Simulation summary

Compound, Space group, Case, Method, Remark, Result, measured
calcium platinum mercury arsenide Ca2PtHgAs2, "Pmmn, #59", -, r2SCAN, -, magnetic moment per atom 0.00 μ_B/atom, -
calcium zirconium carbide CaZr5C3, "P2_1/m, #11", -, r2SCAN, the magnetic order is undecided, maximum atomic magnetic moment μ_max 0.10 Bohr magnetons; μ_0M_s 0.01 T; abs(P(EF)) 3 %, -
tantalum gallium carbide Ta3GaC2, "P6_3/mmc, #194", -, r2SCAN, -, V/N 13.1 Å³ per atom, -
Na2NiAlO4, Imma, -, r2SCAN, -, density 4.31 g/cm^3; energy relative to competing phases 67 meV atom⁻¹; cohesive energy 4.76 eV per atom, -
ZrTi3CrMn3Fe4(110) slab, "Pm, #6", -, r2SCAN, -, surface energy σ 2.43 J m⁻², -
NiScGa2S5, R3m, -, "PBEsol+DMFT at 600 K with a fixed double counting, paramagnetic", -, DMFT gap in the paramagnetic phase 0.0 eV; mass renormalisation factor within DMFT 3.92; DMFT-calculated electronic heat capacity coefficient per f.u. 17.1 mJ/(mol K²); largest instantaneous local magnetic moment along one axis from DMFT 1.05 Bohr magnetons; largest long-lived local moment along one axis in paramagnetic DMFT 0.67 Bohr magnetons, -
intermetallic FeCoAl2, "P4/mmm, #123", "double counting: fixed, bands: r2scan, kelvin: 600", "r2SCAN+DMFT at 600 K with a fixed double counting, paramagnetic", -, DMFT gap in the paramagnetic phase 0.0 eV; mass renormalisation factor within DMFT 1.46; DMFT-calculated electronic heat capacity coefficient per f.u. 7.8 mJ/(mol K²); largest long-lived local moment along one axis in paramagnetic DMFT 0.34 Bohr magnetons; largest instantaneous local magnetic moment along one axis from DMFT 1.59 Bohr magnetons, -
marcasite-type MnSb2, "Pnnm, #58", -, PBEsol, -, maximum atomic magnetic moment μ_max 2.12 Bohr magnetons; μ_0M_s 0.00 T; abs(P(EF)) 0.00 %; energy change from FM to the most stable non-FM ordering -36 meV per magnetic atom, "ordered moment = 2.7 μB (for Mn, 4 K, powder neutron diffraction)"
iron oxide FeO, "P2, #3", -, r2SCAN+U, -, magnetic moment per atom 0.00 μ_B/atom, -
B4C, "Cm, #8", -, r2SCAN, -, bulk elastic modulus 246 GPa, "B4C (R-3m): bulk modulus = 241 GPa (polycrystal, 295 K, ultrasonic pulse-echo overlap)"
Fe2Al2Si3, Pc, -, r2SCAN, -, calculated Eg 0.00 eV, -
intermetallic Ag2IrGa, "P4/nmm, #129", -, r2SCAN, -, density 12.51 g/cm^3; energy relative to competing phases 160 meV atom⁻¹; cohesive energy 3.99 eV per atom; density of states at the Fermi level 0.39 per eV per atom, -